Calculated properties

Task: estimate the MACE-MPA-0 (machine-learned potential) result for ordered Hg0.5Zn0.5S (space group P-6m2).
Answer: elastic stiffness constant C44 16.89 GPa

Q: What does r2SCAN+rVV10 give for MgSnO2 (space group P4mm) (at 2 GPa)?
A: The cell volume per atom is 16.0 Å³ per atom.

Q: What does DFT-PBEsol give for ZrSiC2 (space group P63mc)?
A: The electron effective mass m* is 0.21 m₀.

Task: estimate the DFT-PBE result for Ti2VCN2 (space group P-3m1) (remark: doubtful).
Answer: cell volume per atom 9.5 Å³ per atom

Q: What does PET-OMAD-S (machine-learned potential) give for ordered Mg0.25Cd0.25Zn0.5Te (space group Cm) (biaxial ε∥ = +1.5%, (001) plane)?
A: The energy relative to the unstrained structure is 2.453 meV/atom and the average of the two in-plane principal stresses (tension taken as positive) is 0.844 GPa.

Q: What does DFT-HSE06 give for a two-dimensional structure of GeSc2Se4 (biaxially strained in plane by -0.75%) (remark: doubtful)?
A: The ionization potential is 5.31 eV.

Q: What does MACE-MPA-0+D3(BJ) (machine-learned potential) give for MoSSe (space group P63mc) (biaxial ε∥ = +1.6%, (0001) plane)?
A: The energy relative to the unstrained structure is 8.139 meV/atom and the average of the two in-plane principal stresses (tension taken as positive) is 4.167 GPa.

Q: What does SevenNet-l3i5 (machine-learned potential) give for dicobalt boride (Co2B) (space group I4/mcm)?
A: The cell volume per atom is 8.7 Å³ per atom.
Experiment gives Co2B (I4/mcm) a volume of 8.85 Å³/atom (diffraction).

Q: What does DFT-r2SCAN give for yttrium monoaluminate (YAlO3) (space group I4/mcm)?
A: The cell volume per atom is 10.0 Å³ per atom.
In the lab, YAlO3 (P63/mmc) shows a volume of 12.34 Å³/atom (diffraction).

Task: estimate the MACE-MPA-0 (machine-learned potential) result for a two-dimensional structure of ordered W0.5Mo0.5Te2 (biaxially strained in plane by +2.4%).
Answer: energy relative to the unstrained structure 12.91 meV/atom and average in-plane stress (tensile positive) 2.207 N/m

Task: estimate the DFT (LDA) result for Pb2HfTiO6 (space group R3m).
Answer: directionally averaged hole effective mass (harmonic mean) 0.592 m₀

Task: estimate the DFT-PBEsol result for AuGaSe2 (space group P3m1).
Answer: cell volume per atom 25.1 Å³ per atom

Q: What does AM05 give for Ru2Co2Cu3Al7 (space group P4mm)?
A: The net spin moment is 0.00 Bohr magnetons per atom.

Task: estimate the SCAN result for rock-salt TaC (space group Fm-3m).
Answer: density of electronic states g(E) within roughly 0.2 eV on either side of the Fermi level 0.300 states/eV per atom, average band velocity magnitude at EF 10.05 10⁵ m/s, GH 231.1 GPa, aggregate Young's modulus Y (VRH) 568.1 GPa, elastic stiffness constant C11 766.9 GPa and elastic stiffness constant C12 140.7 GPa
When it is measured, the shear modulus is 216 GPa (room-temperature experiment of Brown et al. 1966), the Young's modulus is 560 GPa, the C11 is 550 GPa (B1, single crystal, neutron data) and the C12 is 150 GPa (B1, single crystal, neutron data).

Q: What does DFT (LDA) give for YHF2 (space group P4/mmm)?
A: The E_form is -2.96 eV/atom.

Q: What does DFT-PBE give for La2BiAl3O9 (space group Cmmm)?
A: The E_form is -2.84 eV/atom.